{"compound": "γ-indium monoselenide", "space_group": "R3m, no. 160", "system": "2D sheet, thickness of 3 layers", "method": "rVV10", "calculated Eg [eV]": 0.46, "experimental value": "InSe (R3m): band gap = 1.55 eV (nanostructure, 4 layers, 300 K, Photoluminescence)"}
{"compound": "Pt2Pd2Sn", "space_group": "C2/m", "system": "(001) surface, 13.3 Å film", "method": "DFT-HSE06", "calculated Eg [eV]": 0.00}
{"compound": "Au2Nb3", "system": "thin (110)-oriented layer, approximately 10 Å thick, with V on the outermost Nb sites", "method": "DFT-HSE06", "calculated Eg [eV]": 0.00}
{"compound": "AlBiO8V2", "space_group": "P-1, no. 2", "method": "DFT-HSE06", "calculated Eg [eV]": 3.13}
{"compound": "Al4CoCu2", "space_group": "R-3m, no. 166", "system": "(11-20) facet, thickness t = 4.1 Å", "method": "r²SCAN+rVV10", "calculated Eg [eV]": 0.00}
{"compound": "Pt8Ti", "system": "thin (100)-oriented layer, approximately 8 Å thick, with Ni on the outermost Pt sites", "method": "DFT-HSE06", "calculated Eg [eV]": 0.00}
{"compound": "AgY5", "space_group": "P4/mmm, no. 123", "method": "DFT-HSE06", "calculated Eg [eV]": 0.00}
{"compound": "HfSiO4", "space_group": "I41/amd", "method": "DFT-HSE06", "calculated Eg [eV]": 7.24, "experimental value": "HfSiO4 (amorphous): band gap = 6.0 eV"}